Calculated properties

[PET-MAD-S 1.6 (machine-learned potential)] Li2YBiTe4 [P2/m]: Hill-averaged shear modulus GH = 18.48 GPa, Young's modulus (Voigt–Reuss–Hill average) = 46.34 GPa, VRH Poisson's ratio = 0.254, polycrystalline longitudinal sound velocity = 3.103 km/s, speed of sound (shear waves, polycrystal) = 1.782 km/s, θD^el = 191.1 K
[vdW-DF2] trigonal GaAl3N2P2 [P3m1]: Hill-averaged shear modulus GH = 58.24 GPa, Young's modulus (Voigt–Reuss–Hill average) = 145.3 GPa, elastic stiffness c11 = 167.9 GPa, elastic stiffness c12 = 57.37 GPa, elastic stiffness c13 = 48.23 GPa, elastic stiffness c33 = 223.3 GPa
[PET-OMat-S (machine-learned potential)] trigonal HfTa5C6 [P-3m1]: Hill-averaged shear modulus GH = 183.6 GPa, Young's modulus (Voigt–Reuss–Hill average) = 457.0 GPa, elastic stiffness c11 = 531.2 GPa, elastic stiffness c12 = 165.0 GPa, elastic stiffness c13 = 198.8 GPa, elastic stiffness c33 = 495.8 GPa
[PBEsol] tetragonal LaMg2Ag4 [I4/mmm]: Hill-averaged shear modulus GH = 27.78 GPa, Young's modulus (Voigt–Reuss–Hill average) = 74.09 GPa, elastic stiffness c11 = 122.1 GPa, elastic stiffness c12 = 67.50 GPa, elastic stiffness c13 = 40.95 GPa, elastic stiffness c33 = 126.0 GPa
[PET-OMat-S (machine-learned potential)] tetragonal Ta5Pd [P4/mmm]: Hill-averaged shear modulus GH = 48.99 GPa, Young's modulus (Voigt–Reuss–Hill average) = 135.2 GPa, elastic stiffness c11 = 236.7 GPa, elastic stiffness c12 = 180.6 GPa, elastic stiffness c13 = 159.8 GPa, elastic stiffness c33 = 226.9 GPa
[PET-OMAD-S (machine-learned potential)] orthorhombic Hf2Nb2C3N [Pmmm]: Hill-averaged shear modulus GH = 161.1 GPa, Young's modulus (Voigt–Reuss–Hill average) = 399.3 GPa, VRH Poisson's ratio = 0.239, polycrystalline longitudinal sound velocity = 6.619 km/s, speed of sound (shear waves, polycrystal) = 3.874 km/s, θD^el = 567.2 K
[PET-OMat-S (machine-learned potential)] BaCuSiGe2 [I4mm]: Hill-averaged shear modulus GH = 34.59 GPa, Young's modulus (Voigt–Reuss–Hill average) = 88.00 GPa, elastic stiffness c11 = 98.86 GPa, elastic stiffness c12 = 52.76 GPa, elastic stiffness c13 = 44.48 GPa, elastic stiffness c33 = 98.34 GPa
[PET-OMAD-S (machine-learned potential)] orthorhombic HfSnO4 [Pmn2_1]: Hill-averaged shear modulus GH = 83.37 GPa, Young's modulus (Voigt–Reuss–Hill average) = 218.4 GPa, VRH Poisson's ratio = 0.310, polycrystalline longitudinal sound velocity = 5.543 km/s, speed of sound (shear waves, polycrystal) = 2.910 km/s, θD^el = 447.5 K
[SevenNet-0 (machine-learned potential)] tetragonal WNi3Cd2 [P4/mmm]: Hill-averaged shear modulus GH = 39.61 GPa, Young's modulus (Voigt–Reuss–Hill average) = 108.6 GPa, elastic stiffness c11 = 198.2 GPa, elastic stiffness c12 = 112.7 GPa, elastic stiffness c13 = 121.4 GPa, elastic stiffness c33 = 160.9 GPa
[PET-OMAD-S (machine-learned potential)] tetragonal Ti2NbAl5 [I4/mmm]: Hill-averaged shear modulus GH = 74.84 GPa, Young's modulus (Voigt–Reuss–Hill average) = 183.8 GPa, elastic stiffness c11 = 182.7 GPa, elastic stiffness c12 = 73.63 GPa, elastic stiffness c13 = 78.11 GPa, elastic stiffness c33 = 189.6 GPa
[SevenNet-0 (machine-learned potential)] ScCd2BiO6 [R3]: Hill-averaged shear modulus GH = 52.37 GPa, Young's modulus (Voigt–Reuss–Hill average) = 138.8 GPa, elastic stiffness c11 = 225.8 GPa, elastic stiffness c12 = 121.1 GPa, elastic stiffness c13 = 92.26 GPa, elastic stiffness c33 = 157.6 GPa
[PET-OMAD-S+D3(BJ) (machine-learned potential)] rhombohedral ordered AlP0.2As0.8 [R3m]: Hill-averaged shear modulus GH = 37.26 GPa, Young's modulus (Voigt–Reuss–Hill average) = 96.01 GPa, elastic stiffness c11 = 133.8 GPa, elastic stiffness c12 = 51.21 GPa, elastic stiffness c13 = 42.04 GPa, elastic stiffness c33 = 141.8 GPa
[PBEsol] thortveitite-type scandium pyrogermanate: Hill-averaged shear modulus GH = 55.40 GPa, Young's modulus (Voigt–Reuss–Hill average) = 147.9 GPa, VRH Poisson's ratio = 0.335, polycrystalline longitudinal sound velocity = 7.277 km/s, speed of sound (shear waves, polycrystal) = 3.624 km/s, θD^el = 522.7 K
[PBEsol] baddeleyite-type hafnium oxide: Hill-averaged shear modulus GH = 104.8 GPa, Young's modulus (Voigt–Reuss–Hill average) = 268.2 GPa, VRH Poisson's ratio = 0.280, polycrystalline longitudinal sound velocity = 5.759 km/s, speed of sound (shear waves, polycrystal) = 3.186 km/s [observed: shear modulus = 109.2 GPa (powder, sonic resonance at room temperature), Young's modulus = 246 GPa (monoclinic, ceramic, 298 K); HfO2 (phase not stated): Poisson's ratio = 0.2]
[SevenNet-0 (machine-learned potential)] rhombohedral ZrTa3O6 [R-3]: Hill-averaged shear modulus GH = 40.40 GPa, Young's modulus (Voigt–Reuss–Hill average) = 108.3 GPa, elastic stiffness c11 = 171.0 GPa, elastic stiffness c12 = 99.11 GPa, elastic stiffness c13 = 80.25 GPa, elastic stiffness c33 = 158.2 GPa
[PET-OMat-S (machine-learned potential)] orthorhombic TiIr2 [Cmmm]: Hill-averaged shear modulus GH = 125.3 GPa, Young's modulus (Voigt–Reuss–Hill average) = 323.1 GPa, VRH Poisson's ratio = 0.289, polycrystalline longitudinal sound velocity = 5.105 km/s, speed of sound (shear waves, polycrystal) = 2.781 km/s, θD^el = 376.4 K